Simulation summary

When ordered Ge2.5Si0.5N4 (space group No. 216) is calculated with HSE06@PBE, the computed smallest direct gap is 3.188 eV. When ordered PbS0.5Se0.5 (space group No. 166) (+4.5% biaxial strain parallel to (0001)) is calculated with TPSS (remark: doubtful: the gap is so narrow that the bands may be crossed or inverted), the computed smallest direct gap is 0.469 eV. As measured, unstrained PbS0.5Se0.5 (alloy, Fm-3m) has a band gap of 0.33 eV (300 K). When a sheet of ZrS2 is calculated with PBE0@PBE, the computed smallest direct gap is 3.522 eV. When InGa7As8 (space group P3m1) is calculated with PBE0@PBE, the computed smallest direct gap is 1.638 eV.